First-principles data

## Nb5Pt (Cmmm)
DFT-r2SCAN results
magnetic moment: 0.00 μB/atom

## AlCoSi (P2$_1$/m, monoclinic)
DFT-r2SCAN results
G: 88 GPa
Young's modulus (Y): 222 GPa

## Nb$_8$O$_{32}$Pr$_7$Sc (C2, monoclinic)
DFT-r2SCAN results
remark: 4f moments left out
magnetic moment: 0.00 μB/atom

## Al$_3$ClHf$_{16}$N$_{12}$ (P6$_3$/mmc, hexagonal), no spin
DFT-r2SCAN results
formation energy from the elements: -1.49 eV per atom

## Sr3Te2O9 (P63/mmc)
DFT-r2SCAN results
magnetic moment: 0.00 μB/atom

## MoO$_4$Tm (C2/c, monoclinic)
TASK results
remark: 4f levels left out
calculated energy difference ΔE$_g$ between the smallest direct and fundamental band gaps in TASK: 0.07 eV

## YScSe3 (Pnma)
DFT-r2SCAN results
G: 32 GPa
Young's modulus (Y): 84 GPa

## chalcopyrite As$_2$BeSn (I-42d, tetragonal)
an optimally tuned hybrid (PBE-based) results
optimally tuned α$_{SR}$: 24.1 %
Wannier function spread (tuning orbital): 6.74 Å²

## B$_3$C$_2$Nb$_4$ (Cmcm, orthorhombic)
DFT-r2SCAN results
average volume per atom: 10.6 Å3/atom
lab value: volume = 10.55 Å³/atom (diffraction)

## Ge$_3$In$_3$Ni$_5$Rh(100) slab (Pmm2, orthorhombic)
the study of adsorption in BEEF-vdW (on RPBE's structures) results
BEEF-vdW ensemble uncertainty in the H adsorption energy: 0.09 eV
BEEF-vdW ensemble uncertainty in the S adsorption energy: 0.27 eV
σ$_{BEEF}$-vdW(ΔE$_{ads}$(H) − ΔE$_{ads}$(S)): 0.22 eV

## Ag$_2$In$_2$S$_3$Se (C2, monoclinic), gap: HSE06, wavelength: 589, thickness: 500
an independent-particle absorption spectrum (r2SCAN, shifted to HSE06's gap) results
calculated absorption onset offset E$_{onset}$ − E$_g$: 0.11 eV
589 nm refractive index: 2.71
birefringence at a wavelength of 589 nm: 0.127

## BeIn$_2$Se$_4$ (I-42m, tetragonal)
DFT-r2SCAN results
calculated density: 5.03 g/cc
energy above the convex hull of competing phases: -5 meV/atom
cohesion energy: 3.44 eV per atom